Formula & Symmetry & Case & experimental value & Functional & Remark & Result \\
\hline
RbScO2 & R-3m & temperature: 300, mass of: Sc, mass: 160.0 & - & Boltzmann equation in r2SCAN, with Sc's mass set to 160 & - & relative coherence contribution to the lattice thermal conductivity at 300 K (BTE, r2SCAN, one element's mass changed) 1.71 %; 4-phonon to total scattering rate ratio τ_4ph⁻¹/τ_tot⁻¹ for heat-carrying modes with one element's mass rescaled (phonon BTE, r2SCAN, 300 K) 12.0 %; phonon mean free path at 50% cumulative lattice thermal conductivity at 300 K (BTE, r2SCAN, one element's mass changed) 20.5 nm; BTE-calculated LTC along the a axis at 300 K using r2SCAN with one element assigned a different mass 10.53 W/m-K; phonon thermal conductivity along the b axis at T = 300 K from r²SCAN Boltzmann transport calculations with the mass of one atomic species modified 10.53 W/m-K; r²SCAN Boltzmann transport lattice thermal conductivity κ_lat along c at 300 K with an artificial mass for one element 5.80 W/m-K \\
UIr3B2 & P6/mmm & - & - & time-dependent LDA & - & main EELS peak energy (TDDFT) 31.4 eV \\
MnNiSi & Pnma & - & - & r2SCAN meta-GGA & - & E_p,mid/E_p,max of the three principal plasma energies 0.92; α_sol (flat surface) 45 %; daylight transmittance at a film thickness of 10 nm 23 %; Q_LSP (−ε′/ε″) at 633 nm 0.00; spectral reflectance at 633 nm 54 %; 633 nm reflectivity contrast between light polarizations 11 points \\
Mg2RhSi & P63/mmc & - & - & r2SCAN meta-GGA & - & absorption length at 30.4 nm (TDDFT) 31.7 nm; absorption length at 58.4 nm (TDDFT) 25.5 nm; TDDFT reflectance at 30.4 nm 0.29 %; TDDFT reflectance at 58.4 nm 4.2 %; ratio of the absorption depth at 30.4 nm to that at 58.4 nm 1.24 \\
Hf6In2N(02-21) surface & P-3m1 & - & - & r2SCAN meta-GGA & - & workfunction 3.93 eV \\
MgHg4Te5 & I-4m2 & temperature: 100 & - & Boltzmann equation in r2SCAN & without scattering by electrons & κ_l,avg (100 K, phonon BTE, r2SCAN) 2.80 W/m-K; lowest principal lattice thermal conductivity at 100 K from the phonon Boltzmann equation with r2SCAN force constants 2.05 W/m-K; ratio of maximum to minimum directional lattice thermal conductivity at 100 K from the Boltzmann transport equation with the r2SCAN functional 1.54 \\
ScHf(11-20) surface & P-6m2 & - & - & r2SCAN meta-GGA & - & surface energy σ 1.63 J/m² \\
Sr3Sn2O7 & Cmc21 & - & - & r2SCAN's bands fitted to HSE06's (with spin-orbit coupling) & - & band-gap energy of the bands employed, from HSE06 with spin-orbit coupling (SOC) 4.11 eV \\
Zr4Zn2O & C2/m & - & - & r2SCAN meta-GGA & - & ρ(300 K) for 8 nm × 8 nm wire (r2SCAN, SOC-corrected where applicable) 54.6 uOhm cm; Drude relaxation time at 300 K (r2SCAN, with any spin-orbit correction) 4.4 fs; Ziman resistivity ρ_e-ph at T = 77 K (r²SCAN plus SOC correction, if any) 14.38 uOhm cm; unscreened plasma frequency (r2SCAN, spin-orbit corrected where applicable) 3.64 eV; phonon-limited TCR at 300 K (r2SCAN, including any SOC correction) 0.360 % per K; resistivity anisotropy ρ_max/ρ_min (r2SCAN, with any spin-orbit correction) 3.25 \\
NiPdGe2 & P21/m & - & - & r2SCAN meta-GGA & - & shear modulus 56 GPa; E-modulus 148 GPa \\
SrCdBi2(114) surface & I4/mmm & - & - & r2SCAN meta-GGA & - & workfunction 3.63 eV \\
Pd5Ag4 & I4/mmm & - & - & r2SCAN meta-GGA & - & ρ(300 K) for 8 nm × 8 nm wire (r2SCAN, SOC-corrected where applicable) 15.1 uOhm cm; Drude relaxation time at 300 K (r2SCAN, with any spin-orbit correction) 37.5 fs; Ziman resistivity ρ_e-ph at T = 77 K (r²SCAN plus SOC correction, if any) 0.69 uOhm cm; unscreened plasma frequency (r2SCAN, spin-orbit corrected where applicable) 5.81 eV; phonon-limited TCR at 300 K (r2SCAN, including any SOC correction) 0.352 % per K; resistivity anisotropy ρ_max/ρ_min (r2SCAN, with any spin-orbit correction) 1.33 \\
Pb2Cu(PO4)2 & P-1 & - & - & r2SCAN+U & - & calculated E_g^dir 2.46 eV \\
Cu5Ge(0001) surface & R32 & - & - & DFT (PBEsol) & - & surface energy σ 1.35 J/m² \\
TlAgCd2Se4 & Cm & - & - & r2SCAN meta-GGA & - & volume per atom 29.1 Å^3/atom \\
Sc2HfN & P63/mmc & - & - & r2SCAN meta-GGA & - & ρ_calc 6.73 g/cm3; decomposition energy (negative if stable) 93 meV per atom; cohesive energy 5.82 eV/atom; N(E_F) 0.75 per eV per atom \\
Ba3Hf2O7 & I4/mmm & - & - & r2SCAN meta-GGA & - & lattice thermal conductivity κ_a at 300 K from r2SCAN BTE calculations 5.12 W/m-K; b-axis κ_l at T = 300 K obtained by solving the BTE with the r²SCAN functional 5.12 W/m-K; r2SCAN BTE lattice thermal conductivity along c at 300 K 2.70 W/m-K; cutoff MFP giving half of the total lattice thermal conductivity at 300 K by the BTE with the r2SCAN meta-GGA 17.7 nm; κ_L (avg., isotopically pure, 300 K, r2SCAN-BTE) 4.32 W/m-K; Γ_4ph/Γ_total of heat-carrying phonons at 300 K (r2SCAN, BTE) 14.4 % \\
alpha-manganese(II) molybdate(110) surface & C2/m & - & - & r2SCAN meta-GGA & - & ionization energy 5.36 eV \\
LaIr2As2 & P4/nmm & - & - & DFT (PBEsol) & - & volume per atom 18.3 Å^3/atom \\
AgIn5Te8 & P-42m & - & thermal conductivity 1.08 W/(m K) (polycrystal, 295 K, laser flash) & Boltzmann equation in r2SCAN+rVV10 & - & relative coherence contribution to the lattice thermal conductivity at 300 K (BTE, r2SCAN) 4.57 %; ratio of maximum to minimum directional lattice thermal conductivity at 300 K from the Boltzmann transport equation with the r2SCAN functional 2.07; lowest principal lattice thermal conductivity at 300 K from the phonon Boltzmann equation with r2SCAN force constants 1.06 W/m-K; mean relative phonon linewidth at 300 K (BTE, r2SCAN) 1.67 %; κ_l,avg (300 K, phonon BTE, r2SCAN) 1.82 W/m-K \\
ScAl7N8 & Cm & - & - & r2SCAN+rVV10 & - & total magnetic moment per atom 0.00 Bohr magnetons per atom \\
Cr2Ru & Fd-3m & - & - & DFT (PBEsol) & - & volume per atom 11.9 Å^3/atom \\
GaAl2P3 & Cc & - & - & HSE06 hybrid DFT & - & calculated E_g 2.29 eV \\
Ni2Pd & Immm & - & - & r2SCAN meta-GGA & - & volume per atom 12.1 Å^3/atom \\
PbPdF4 & I4/mcm & - & density 6.92 g/cm³ (KBrF4 type, X-ray) & optB86b-vdW & - & ρ_calc 6.83 g/cm3; decomposition energy (negative if stable) -16 meV per atom \\
MnFe5(013) surface & Amm2 & - & - & r2SCAN meta-GGA & - & surface energy σ 2.05 J/m² \\
Na2Tl3Bi & C2/m & - & - & r2SCAN+rVV10 & - & ρ_calc 8.57 g/cm3; decomposition energy (negative if stable) 35 meV per atom; cohesive energy 2.19 eV/atom; N(E_F) 0.29 per eV per atom \\
LaYO2(O2) & P21/m & - & - & HSE06 hybrid DFT & - & formation enthalpy -3.01 eV/atom \\
SiSeS & P21/c & - & - & r2SCAN+rVV10 & - & lattice thermal conductivity κ_a at 300 K from r2SCAN BTE calculations 1.27 W/m-K; b-axis κ_l at T = 300 K obtained by solving the BTE with the r²SCAN functional 2.97 W/m-K; r2SCAN BTE lattice thermal conductivity along c at 300 K 6.03 W/m-K; cutoff MFP giving half of the total lattice thermal conductivity at 300 K by the BTE with the r2SCAN meta-GGA 22.0 nm; κ_L (avg., isotopically pure, 300 K, r2SCAN-BTE) 3.38 W/m-K; Γ_4ph/Γ_total of heat-carrying phonons at 300 K (r2SCAN, BTE) 13.4 % \\
Mg3V2O8 & Cmce & temperature: 300, mass of: Mg, mass: 65.4 & - & Boltzmann equation in r2SCAN, with Mg's mass set to 65.4 & - & average lattice thermal conductivity at 300 K (BTE, r2SCAN) with the atomic mass of one element changed 7.30 W/m-K; largest eigenvalue of κ_lat (r2SCAN, phonon BTE, T = 300 K, one element's mass altered) 8.12 W/m-K; κ_lat along the lowest-conductivity axis (T = 300 K, BTE, r²SCAN, mass of one atomic species changed) 6.35 W/m-K; κ_L,max/κ_L,min at 300 K (r²SCAN, BTE, mass of one element modified) 1.28; orientationally averaged lattice thermal conductivity κ_l at 300 K with monoisotopic elements and mass substitution on one species (Peierls–Boltzmann equation, r2SCAN) 7.39 W/m-K; mean relative phonon linewidth at 300 K (BTE, r2SCAN, one element's mass changed) 1.90 % \\
Nb2O2(SO4)3(001) surface & Pna21 & - & - & r2SCAN+rVV10 & - & surface energy σ 0.34 J/m² \\
BiMgO3 & P21/c & - & - & HSE06 hybrid DFT & - & calculated E_g 2.37 eV \\